First-principles data

PBE predicts that Li2AlInI6 in Fm-3m has a calculated energy gap of 0.73 eV.

GW (G0W0@PBE) gives GaInS2 in P-6m2 a calculated energy gap of 1.88 eV.

HSE06@PBE predicts that Zn2CdMgO4 in Amm2 (uniaxial strain ε = -0.8% along [010]) has a calculated energy gap of 2.28 eV.

r2SCAN predicts that InSc4N5 in C2/m has a calculated energy gap of 1.11 eV.

BLYP predicts that Ta2O5 in Cmmm (+4.5% uniaxial strain along [001]) has a calculated energy gap of 2.00 eV. As measured, unstrained Ta2O5 (Amm2) has a band gap of 4.0 eV (powder, diffuse reflectance).

B3LYP predicts that Si5C3 in P-43m has a calculated energy gap of 0.00 eV.

revTPSS predicts that FeCoMnNi in Pmmm (+2% uniaxial strain along [100]) has a calculated energy gap of 0.00 eV.

HSEsol gives β-AlGaO3 a calculated energy gap of 5.16 eV. When AlGaO3 (alloy, R-3c) is measured, the band gap is 6.45 eV (film, XPS energy-loss onset).

PBEsol gives NaTaO3 in R3c a calculated energy gap of 2.68 eV. As measured, NaTaO3 (phase not stated) has a band gap of 4.0 eV (powder, NiO-loaded photocatalyst).

PBEsol gives strontium selenate in F-43m (using the BaSeO4 cell parameters) a calculated energy gap of 2.95 eV.

rev-vdW-DF2 gives hexagonal boron nitride (-1.2% (0001) biaxial strain) a calculated energy gap of 3.58 eV. In the lab, unstrained BN (hexagonal, P63/mmc) shows a band gap of 6.4 eV (approximate).

LDA gives Al4PAs3 in Pmm2 (+3% biaxial strain in the (001) plane, other dimensions held) a calculated energy gap of 1.33 eV.

WC predicts that wurtzite ZnS in P63mc has a calculated energy gap of 2.12 eV. Experimentally, it has a band gap of 3.91 eV (2H, 2 K, gap at Gamma).

PBEsol gives a free-standing 2D crystal of GeSb2S4 (remark: doubtful: the gap is so narrow that the bands may be crossed or inverted) a calculated energy gap of 0.05 eV.

HSE06 gives a free-standing 2D crystal of GaIn3Te4 (both in-plane lattice constants changed by -3%) a calculated energy gap of 2.11 eV.

HSE06 predicts that LuLiRb2Cl6 in R-3m (using the Cs2LiLuCl6 cell parameters) has a calculated energy gap of 6.52 eV.

HSE03 predicts that GeSiC2 in P6_3mc has a calculated energy gap of 2.51 eV.

LDA (VWN) predicts that Co3O4 in Fd-3m has a calculated energy gap of 0.00 eV.

optB86b-vdW gives SnZrCo2H6 in Amm2 (collinear AFM, moments changing sign from one (100) plane to the next) a calculated energy gap of 0.00 eV.

HSE06 gives InAlSb2 in P-4m2 (-0.75% biaxial strain in the (001) plane) a calculated energy gap of 1.40 eV.

PBE gives cubic barium difluoride in Fm-3m a calculated energy gap of 6.65 eV. Experiment gives it a band gap of 10.6 eV (probably a direct gap, at 298 K, by two-photon absorption).

HSEsol gives rutile titania in P4_2/mnm a calculated energy gap of 3.28 eV. When it is measured, the band gap is 3.0 eV (rutile, bulk).

HSE06@PBE predicts that CdPbS2 in R3m has a calculated energy gap of 1.68 eV.

PBE predicts that Cr2VO6 in Cmmm has a calculated energy gap of 0.00 eV.